Computed values

formula & symmetry & case & measured & method & remark & result \\
\hline
stannite CZTSe & - & - & volume 22.93 Å³/atom (diffraction) & r2SCAN+D3(BJ) & - & average volume per atom 22.7 Å³/atom \\
chalcopyrite zinc tin antimonide & - & (001) biaxial strain, ε = +1.2% & - & AM05 & - & E(ε) − E(0) 1.680 meV atom⁻¹; average of the two in-plane principal stresses (tension taken as positive) 0.763 GPa \\
Pt$_{2}$S$_{2}$Se$_{4}$Ta & P3m1 & - & - & rVV10 & without LO-TO splitting & highest-frequency Γ mode without LO–TO splitting 312 cm^-1 \\
AsTe$_{3}$ & P4/mmm & - & - & N12 & - & min. optical phonon freq. at Γ (imag. as negative) -57.27 cm^-1 \\
Cu$_{2}$HfZr$_{3}$ & P4mm & - & - & HSE06 & - & average volume per atom 19.4 Å³/atom \\
L12-ordered CoNi$_{3}$ & - & - & Co0.25Ni0.75 (alloy, Fm-3m): saturation moment per atom 0.89 μB & LDA & - & total magnetic moment per atom 0.89 μB/atom \\
Bi$_{2}$CaLi$_{2}$Sr & P$\bar{3}$m1 & - & - & GW (G0W0@PBEsol) & - & theoretical bandgap energy 1.01 eV \\
double perovskite Ba$_{2}$NbO$_{6}$Sc & - & 8 GPa & - & PBEsol & - & average volume per atom 13.1 Å³/atom \\